When Cd3Pr (R-3m) (+2% biaxial strain in the (0001) plane) is calculated with LDA, the net spin moment is 0.00 Bohr magnetons per atom. When monoclinic ordered CdS₀.₇₅Se₀.₂₅ (C2/m) (-1% (001) biaxial strain) is calculated with r2SCAN, the a-axis lattice constant is 12.81 Å, the unit cell dimension b is 3.864 Å, the cell length c is 6.820 Å, the theoretical density is 6.242 g/cm3, the average distance from each atom to its closest neighbor is 2.714 Å and the shortest Se–neighbor distance in the first coordination shell is 2.793 Å. When AgAuReCl6 (R3) is calculated with rev-vdW-DF2, the V/N is 22.9 Å³ per atom. When tetragonal RuIr (P4/mmm) (+1.5% (001) biaxial strain) is calculated with MACE-MPA-0 (machine-learned potential), the lowest zone-centre optic mode frequency (negative when imaginary) is 126.9 cm^-1. We ran rSCAN on trigonal Ta₂Ag (P3̄m1) and found that its computed band gap Eg is 0.00 eV. When hcp silver (P6₃/mmc) is calculated with MACE-MPA-0 (machine-learned potential), the incompressibility is 80 GPa. Measurements on Ag (fcc, Fm-3m) find a bulk modulus of 101 GPa (298 K). We ran PBE on orthorhombic MgZn₂O₃ (Cmc2₁) (-1.5% (001) biaxial strain) and found that its V/N is 12.1 Å³ per atom. When NaCl-type lutetium monosulfide is calculated with PBE+D3(BJ), the c44 is 22.13 GPa, the VRH Poisson's ratio is 0.307, the speed of sound (longitudinal, polycrystalline) is 4.442 km/s, the vt (polycrystal) is 2.345 km/s and the elastic Debye temperature θD is 294.5 K. We ran rev-vdW-DF2 on tetragonal NaCa₂LaTi₄O₁₂ (P4̄2m) and found that its conduction-band effective mass is 0.67 m_e. When a two-dimensional structure of ordered W₀.₅Mo₀.₅Se₂ (εxx = +2.25%, other strain components zero, x ∥ shortest lattice vector) is calculated with PBE, the electron affinity is 3.90 eV. We ran PBE on tetragonal Pb₃ZnS₂Se₂ (I4/mmm) and found that its E_f is -0.45 eV/atom. When a two-dimensional structure of NbSSe is calculated with PBE, the lowest zone-centre optic mode frequency (negative when imaginary) is 151.4 cm^-1. When A15 Ta₃Au (Pm3̄n) is calculated with PBE, the DOS near EF (about ±0.2 eV) is 1.449 states/eV per atom. When orthorhombic Nb₄CN₃ (Imm2) (under uniaxial strain of +3.6% in the [010] direction, other dimensions fixed) is calculated with PBEsol, the average distance from each atom to its closest neighbor is 2.250 Å, the shortest C–neighbor distance in the first coordination shell is 2.247 Å and the longest C bond length in the first coordination shell is 2.252 Å. When monoclinic LuScSi₂O₇ (C2) (external pressure of 8 GPa) is calculated with PET-OMAD-S (machine-learned potential), the V/N is 11.4 Å³ per atom. When orthorhombic NbSiCSn (Pmm2) is calculated with vdW-DF-cx, the V/N is 17.0 Å³ per atom. When rock-salt lead selenide (ε_biax = +1.6% in the (001) plane, all other strains zero) is calculated with PBE, the hole eff. mass (directional harmonic avg.) is 0.147 m_e, the ΔE vs. the undeformed cell is 5.635 meV atom⁻¹ and the mean in-plane stress (negative in compression) is 1.846 GPa. When unstrained PbSe (Fm-3m) is measured, the hole mass is 0.34 m_e (weighted average). When tetragonal CdSn₄S₂Te₃ (I4mm) is calculated with HSEsol, the computed band gap Eg is 0.00 eV. When orthorhombic ordered Cd₀.₂Hg₀.₈S₀.₂Te₀.₈ (Imm2) is calculated with MACE-MPA-0+D3(BJ) (machine-learned potential) (remark: without LO-TO splitting), the highest-frequency Γ mode without LO–TO splitting is 222 cm^-1. When tetragonal PbHfO₃ (lead hafnate) (P4mm) is calculated with HSE06, the computed minimum vertical band gap is 3.714 eV. Measurements on PbHfO3 (perovskite, Pbam) find a band gap of 3.4 eV (optical measurement). When tetragonal Ru₂CoSn (P4/mmm) is calculated with PBEsol, the theoretical density is 11.07 g/cm3 and the average distance from each atom to its closest neighbor is 2.614 Å. When trigonal ordered Ge₀.₇₅Sn₀.₂₅ (P3m1) is calculated with PET-OMAD-S (machine-learned potential), the V/N is 25.7 Å³ per atom. When monoclinic Ge₂SiN₄ (Cc) is calculated with optB86b-vdW (remark: doubtful), the hole eff. mass (directional harmonic avg.) is 1.323 m_e. We ran rev-vdW-DF2 on tetragonal Pb₂ZnH₆ (I4/mmm) and found that its V/N is 12.0 Å³ per atom.